PET-MAD-S 1.6 (machine-learned potential) run on fluorite-type CoSi2 finished: lowest zone-centre optic mode frequency (negative when imaginary) = 301.6 cm⁻¹
revPBE run on CoPt2Si6 [I4/mmm] finished: formation energy per atom = -0.41 eV/atom
PET-MAD-S 1.6 (machine-learned potential) run on Hf3CN2 [P-3m1], biaxial ε_∥ = -0.8%, (0001) plane finished: average volume per atom = 11.8 Å³ per atom
PET-OMAD-S (machine-learned potential) run on Ta2V2CN3 [P-6m2] finished: average volume per atom = 9.7 Å³ per atom
SevenNet-0 (machine-learned potential) run on open-framework Si (Si24) [Cmcm], +3% biaxial strain in the (100) plane, other dimensions held finished: strain energy = 18.71 meV atom⁻¹, average of the two in-plane principal stresses (tension taken as positive) = 4.212 GPa
WC run on MgSnN2 [P3m1], -3% equibiaxial strain in (0001), other strain components zero finished: strain energy = 25.28 meV atom⁻¹, average of the two in-plane principal stresses (tension taken as positive) = -10.05 GPa
GGA-PBE run on Heusler VCo2Sn finished: average volume per atom = 13.6 Å³ per atom; vs experiment: volume 13.37 Å³/atom (diffraction)
GGA-PBE run on Ti2NbRu4Al [R-3m] finished: average volume per atom = 14.7 Å³ per atom